Computed values

* SrPt2Hg3 [P6/mmm]: HSE atomic volume 23 Å3/atom
* AgAuCuPSe4 [I-4]: HSE calculated bandgap 1.0 eV
* Sc2AlF9 [P-3m1], -0.8% biaxial strain in the (0001) plane: r²SCAN+D3(BJ)-ATM low-frequency dielectric constant 6
* Au5Cr [Cmmm], (001)-plane biaxial strain: -0.75%: MACE-MPA-0 (machine-learned potential) atomic volume 18 Å3/atom
* Cu5Ir [R32]: GGA-PBEsol enthalpy of formation 0.1 eV per atom
* Al2BP2As [P3m1], -1.5% biaxial strain in the (10-10) plane: GW (G₀W₀@r²SCAN) calculated bandgap 1.8 eV
* magnesium boron nitride [P63/mmc], (0001)-plane biaxial strain: +1.5%: rev-vdW-DF2 atomic volume 13 Å3/atom [experiment: unstrained Mg3BN3 (P63/mmc): volume = 12.46 Å³/atom (diffraction)]
* Ga2Al2GeAs2Se [C2]: HSE max. Γ phonon freq. (computed cell) 381.2 cm-1, formation energy referenced to the I-42m phases of Ga4GeAs2Se and Al4GeAs2Se 0.101 meV per atom